rock-salt tin(II) selenide, under 2 GPa pressure by r²SCAN => theoretical E_gap 0.00 eV [experiment: SnSe (orthorhombic GeS type, Pnma) at ambient pressure: band gap 0.9 eV]
ZrCuAl [#74], uniaxial strain ε = -3% along [010] by DFT-LDA => theoretical E_gap 0.00 eV
Cd5HgS5Te [#156] by GGA-PBEsol => theoretical E_gap 0.00 eV
NaBrF6 [R-3m] by DD-r²SCANH => theoretical E_gap 7.55 eV